PBEsol+D3 run on tetragonal Zn7S5Se2 [I-4m2], +1.12% shear deformation between [001] and [100] finished: harmonic mean of the directional hole effective masses = 0.370 mₑ
PET-OMat-S (machine-learned potential) run on trigonal GaSb2BBi4 [P3m1] finished: mean atomic volume = 35 Å3/atom
PET-OMat-S (machine-learned potential) run on trigonal LuYO3 [P3m1], uniaxial [11-20] strain of +1%, laterally clamped finished: energy relative to the unstrained structure = 0.984 meV atom⁻¹, uniaxial stress (+ tensile, − compressive) = 2.398 GPa
PBEsol run on orthorhombic Ni3AgAl4 [Cmmm], +1.5% equibiaxial strain in (001) finished: mean atomic volume = 13 Å3/atom
GFN1-xTB (tight binding) run on trigonal TiO2 [P3_121], uniaxial [11-20] strain of +1%, laterally clamped (remark: doubtful) finished: harmonic mean of the directional hole effective masses = 2.627 mₑ [measured: unstrained TiO2 (anatase, I41/amd): hole mass = 0.8 m_e (298 K)]
PBE run on CuZr2 [I4/mmm] finished: mean atomic volume = 19 Å3/atom [measured: volume = 19.33 Å³/atom (diffraction)]
WC run on monoclinic RuFeSe4 [P2/m] (remark: without LO-TO splitting) finished: highest Γ-point phonon frequency = 309 cm-1
PBEsol run on orthorhombic PtPd2Ni [Pmm2] finished: mean atomic volume = 14 Å3/atom
PBE run on cubic Li2Ni3C [P4_332] finished: maximum local spin moment = 0.000 μB
rSCAN run on Ag3Sb [Pmm2] finished: electronic DOS in a window of about ±0.2 eV centered on the Fermi energy = 0.286 states/eV per atom, Fermi-surface average of v_F = 9.477 10⁵ m/s
PW91 run on trigonal Cd4SSe2Te [P3m1] (remark: doubtful: the gap is so narrow that the bands may be crossed or inverted) finished: computed minimum direct band gap = 0.031 eV
PBE run on rhombohedral NiFe [R-3m], +0.5% equibiaxial strain in (0001) finished: magnetic moment per atom = 1.6 μB/atom [measured: unstrained Fe0.5Ni0.5 (alloy, Fm-3m): saturation moment per atom = 1.56 μB (single crystal, 300 K, disordered, volume magnetization)]
r2SCAN run on monoclinic In5AlP4As2 [Cm] finished: computed minimum direct band gap = 1.087 eV
MACE-MPA-0 (machine-learned potential) run on monoclinic Ti4CN3 [C2/m], -2% equibiaxial strain in (010) finished: energy relative to the unstrained structure = 14.63 meV atom⁻¹, mean biaxial stress (tension positive) = -12.62 GPa
PBE run on monoclinic YScSi2O7 [C2], +0.5% equibiaxial strain in (001) finished: largest Sc–ligand distance in the first coordination shell = 2.162 Å, lattice strain Δd/d_0 of the (001) planes = -0.518 %
PET-OMat-S (machine-learned potential) run on CrMnB8 [C2/m] finished: heat of formation = -0.3 eV per atom
PBE run on rhombohedral AgInTe2 [R3m], +0.8% equibiaxial strain in (11-20) finished: electronic DOS in a window of about ±0.2 eV centered on the Fermi energy = 0.205 states/eV per atom, Fermi-surface average of v_F = 3.212 10⁵ m/s, energy relative to the unstrained structure = 0.556 meV atom⁻¹, mean biaxial stress (tension positive) = 0.354 GPa
revPBE run on GaAlAs2 [Ima2] (remark: doubtful: it includes the strain energy of another functional's geometry) finished: total-energy difference E − E(ordered R3m) = 0.380 meV atom⁻¹
rev-vdW-DF2 run on trigonal Ag5Cu2Al5 [P3m1], +4.5% shear deformation between [1-100] and [11-20] (remark: doubtful) finished: energy relative to the unstrained structure = 0.506 meV atom⁻¹
HSE06@PBE run on Ga2O3 [Pbcn], -1.2% biaxial strain in the (001) plane finished: computed bandgap energy = 4.3 eV [measured: unstrained Ga2O3 (monoclinic, C2/m): band gap = 4.9 eV]
PET-MAD-S 1.6 (machine-learned potential) run on Cu2AuAl [F-43m] finished: elastic stiffness constant C11 = 133.6 GPa, elastic stiffness constant C12 = 135.2 GPa, elastic stiffness constant C44 = 78.67 GPa
RPBE run on CoAl2O4 [Fd-3m] (remark: not the ground state) finished: magnetic moment per atom = 0.4 μB/atom
HSE06@PBE run on hexagonal PbSrSn2O6 [P-6m2], under 3 GPa pressure finished: computed minimum direct band gap = 4.206 eV
LDA run on In2S3, two-dimensional structure finished: electron band mass = 0.25 mₑ